GaInTe₂ in P3̄m1; PBE+D3(BJ); softest optical mode frequency at q = 0 (negative if unstable): 18.80 cm-1
In3Ga2N5 in R3m; DFT-PBE; softest optical mode frequency at q = 0 (negative if unstable): 55.46 cm-1
TaYO₄ in P2₁, +0.5% biaxial strain in the (010) plane; DFT-PBE; average volume per atom: 12.2 Å^3/atom [expt.: unstrained TaYO4 (P2/c): volume = 12.21 Å³/atom (diffraction)]
SnSiC₂ in P3m1, P3m1 order with 12% unlike pairs; DFT-PBEsol; ΔE_f: 0.41 eV atom⁻¹
PtSn₃S₈ in R3̄m, +1.6% biaxial strain in the (0001) plane, other dimensions held; DFT-PBE; total energy per atom referenced to zero strain: 2.981 meV atom⁻¹; half-trace of the in-plane stress tensor (compression negative): 1.395 GPa
AlGa₂In₃As₆ in P3m1; DFT-PBE; average volume per atom: 26.6 Å^3/atom
Zn₂CdMg₃Se₆ in P3m1; PET-OMat-S (machine-learned potential); average volume per atom: 26.3 Å^3/atom
Ga₂InNAs₂ in P3m1; PBE+D3(BJ); density of states within about 0.2 eV of the Fermi energy: 0.123 states/eV per atom